formula	space group	case	expt.	method	remark	result
TlScSe$_2$	P6$_3$/mmc, no. 194	temperature: 900, bands: hse06, carriers: electrons, doping: 19	-	phonons at Γ and the response to a field (r2SCAN)	-	static permittivity entered in the AMSET transport calculation 26.8; effective energy of the polar optical phonons 22 meV
Hf$_4$Si$_3$AsTe$_4$	P$\bar{4}$2m, no. 111	-	-	r2SCAN meta-GGA	-	crystal density 8.18 g/cm3; E$_{compound}$ − E$_{competing}$ phases 19 meV/atom; cohesive energy 5.10 eV/atom; DOS at the Fermi level 0.18 per eV per atom
Cu2CdO4	I41/a	temperature: 900, bands: hse06, carriers: electrons, doping: 19	-	AMSET without the carriers' screening of phonons (r2SCAN's bands fitted to HSE06's, with spin-orbit coupling)	-	Seebeck coefficient calculated with AMSET at 900 K and an electron concentration of 10¹⁹ cm⁻³ -510 μV/K; maximum n-type power factor at 900 K (AMSET) 14.5 μW/(cm K²); maximum n-type power factor along the best axis at 900 K (AMSET) 15.6 μW/(cm K²); ratio of the maximum n-type power factor along the best axis to the worst-axis power factor at the same carrier concentration (AMSET, 900 K) 1.3; peak dimensionless figure of merit for electron carriers at 900 K with an assumed phonon thermal conductivity κ$_{ph}$ 0.87
ZnPd$_3$O$_7$	R$\bar{3}$, no. 148	-	-	HSE06 hybrid DFT	-	calculated electronic band gap 2.7 eV
Li$_5$Zn$_2$Ni$_3$In$_5$O$_{15}$	Imm2, no. 44	-	-	a learned potential, at 300 K with vibrations, on a structure that the potential relaxed and DFT didn't	-	mean atomic volume at T = 300 K from a machine-learned force field with lattice vibrations 10.21 A^3/atom
NdTiNbO$_6$	P2$_1$/c, no. 14	-	-	r2SCANh	4f levels left out	calculated electronic band gap 4.7 eV
Cs$_4$Fe$_2$Ga$_3$Cr$_3$O$_{16}$	P$\bar{4}$, no. 81	-	-	r2SCAN+U	-	average volume per atom 19 A^3/atom
Li$_7$NbO$_6$	R3, no. 146	-	-	r2SCAN meta-GGA	-	crystal density 3.08 g/cm3; E$_{compound}$ − E$_{competing}$ phases 39 meV/atom; cohesive energy 4.79 eV/atom
HoOCl	P4/nmm	-	-	r2SCAN meta-GGA	4f levels left out	calculated electronic band gap 5.7 eV
TeSeO$_4$ (1 0 0) surface	P4$_2$/m, no. 84	-	-	r2SCAN+rVV10	perhaps lowered by a distortion	specific surface energy 0.5 J m-2
GaSn$_7$ (3 3 1) surface	P$\bar{4}$3m, no. 215	-	-	r2SCAN meta-GGA	-	specific surface energy 0.7 J m-2
Ba$_2$GaPSe$_2$ (0 1 1) surface	Pnma, no. 62	-	-	r2SCAN meta-GGA	-	specific surface energy 0.5 J m-2
La(N$_3$)F$_2$	P2$_1$/m, no. 11	-	-	r2SCANh	-	magnetic moment 0.0 μB per atom
Na7LuSeS	P3m1	-	-	r2SCAN meta-GGA	-	magnetic moment 0.0 μB per atom
CuBS2	I-42d	-	optical gap = 3.61 eV (at an unstated temperature, by diffuse reflectance, on a powder)	DD-RSH-CAM with spin-orbit coupling	-	calculated electronic band gap 3.1 eV
Zn$_2$TeSe	P$\bar{4}$m2, no. 115	temperature: 300	-	r2SCAN+rVV10	-	highest principal lattice thermal conductivity (LTC) at 300 K from an r2SCAN phonon BTE calculation 13.47 W/mK; lattice contribution to the thermal conductivity at 300 K (directional average, single isotope per element, r2SCAN + BTE) 13.69 W/mK; fractional four-phonon contribution to the inverse lifetime of heat-carrying phonons at 300 K from Boltzmann transport theory at the r2SCAN level 17.3 %; Λ at κ$_{cum}$/κ$_L$ = 0.5 (r2SCAN phonon BTE, 300 K) 144.5 nm; BTE-calculated LTC along the a axis at 300 K using r2SCAN 13.47 W/mK; lattice contribution to the thermal conductivity along b at 300 K (Boltzmann transport, r2SCAN meta-GGA) 13.47 W/mK
Co$_2$Si$_3$Se$_3$	R$\bar{3}$, no. 148	-	-	r2SCAN+rVV10	-	average volume per atom 17 A^3/atom
K$_3$Cu$_2$MgF$_9$	P4/nbm, no. 125	-	-	r2SCAN meta-GGA	-	formation energy from the elements -2.8 eV/atom
Zr$_2$MnCo$_4$SnSb$_2$	P3m1, no. 156	-	-	r2SCAN meta-GGA	-	formation energy from the elements -0.4 eV/atom
Mg$_2$RhSb	Fm$\bar{3}$m, no. 225	-	-	r2SCAN meta-GGA	-	crystal density 6.21 g/cm3; cohesive energy 3.08 eV/atom; DOS at the Fermi level 0.356 per eV per atom
Ti$_3$SiC$_3$	P6$_3$mc, no. 186	-	-	r2SCAN meta-GGA	-	bulk elastic modulus 216 GPa
Zr4Mo3Re5	P-6m2	spin-orbit: if heavy	-	Ziman's formula (on r2SCAN's electron-phonon coupling, with PBEsol's spin-orbit correction)	-	(1/ρ)(dρ/dT) of the phonon-limited resistivity at 300 K in r2SCAN with any SOC correction 0.361 % per K
Ga$_3$O$_3$N	P6$_3$/m, no. 176	-	-	HSE06 hybrid DFT	-	magnetic moment 0.0 μB per atom
Ba$_2$CaZn$_2$As$_2$F$_4$	I4/mmm, no. 139	gap: G0W0, wavelength: 193, thickness: 500	-	an independent-particle absorption spectrum (r2SCAN, shifted to G0W0's gap)	-	calculated optical absorption edge minus bandgap 1.38 eV; optical constant n at 193 nm 1.38; refractive-index anisotropy at 193 nm 0.172
Na$_4$CdP$_2$	R$\bar{3}$m, no. 166	-	-	G0W0 with spin-orbit coupling	-	calculated electronic band gap 1.9 eV
TiTaO$_4$	P2/c, no. 13	-	-	r2SCAN meta-GGA	the magnetic order is undecided	maximum local moment m$_{max}$ 0.67 Bohr magnetons; magnetisation μ$_{0M}$ 0.17 T; unsigned degree of spin polarisation at E$_F$ 100 %; energetic preference for ferromagnetism over the lowest-lying alternative ordering 1.5 meV per magnetic atom
ScAl$_3$O$_6$	C2/m, no. 12	-	-	r2SCAN meta-GGA	-	magnetic moment 0.0 μB per atom
Cs$_2$HfTaON$_3$	Pbca, no. 61	temperature: 300	-	Boltzmann equation in PET-MAD, on a structure that the potential relaxed and DFT didn't	-	MLIP-BTE fraction of phonon thermal conductivity arising from intermode tunneling at 300 K 57.78 %; four-phonon scattering fraction for heat-carrying phonons at 300 K (BTE, MLIP) 22.1 %; phonon mean free path at 50% cumulative lattice thermal conductivity at 300 K (BTE, machine-learning potential) 1.7 nm; lattice thermal conductivity along the a axis at 300 K from the Boltzmann transport equation with a machine learning interatomic potential 0.96 W/mK; κ$_{ph}$,b (300 K, MLIP + BTE) 1.08 W/mK; c-axis κ$_{lat}$ at 300 K from Boltzmann transport with a machine-learned force field 1.11 W/mK
W$_2$MoS$_6$	P6$_3$/mcm, no. 193	-	-	TASK	-	calculated TASK band gap indirectness (E$_{dir}$ − E$_g$) 0.00 eV
Lu$_3$Al$_5$O$_{12}$	Ia$\bar{3}$d, no. 230	-	refractive index = 1.84 (garnet, single crystal, at 633 nm)	PBE0, of the electrons alone, at long wavelengths	-	Δn 0.000; index of refraction 1.819
MgGa2GeN4	I-42m	-	-	r2SCAN+rVV10	-	calculated electronic band gap 2.6 eV
YNb$_5$C$_6$	C2/m, no. 12	-	-	r2SCAN meta-GGA	-	G-modulus 194 GPa; elastic modulus 471 GPa